According to r²SCAN+rVV10, HfNi4As4 in Pm has an atomic volume of 14.6 Å3/atom. At the r2SCAN meta-GGA level, K2ZnSi in Cmcm shows an atomic volume of 30.5 Å3/atom. At the r2SCAN meta-GGA level, Tl6Ba6Hf4IrTa7O36 in P3m1 shows an atomic volume of 13.7 Å3/atom. At the r2SCAN meta-GGA level, Ca3CrO4 in Pmmm shows an atomic volume of 13.1 Å3/atom. According to r2SCAN meta-GGA, ScPdGe in P-62m has an atomic volume of 17.1 Å3/atom. At the r²SCAN+U level, cobaltous oxide in Pm-3n shows an atomic volume of 14.6 Å3/atom. Experiment gives CoO (Fm-3m) a volume of 9.68 Å³/atom (diffraction). According to r²SCAN+rVV10, SnWO3 in P4/nmm has an atomic volume of 18.5 Å3/atom. According to r²SCAN+rVV10, MgHgSe2 in I-42d has an atomic volume of 27.4 Å3/atom.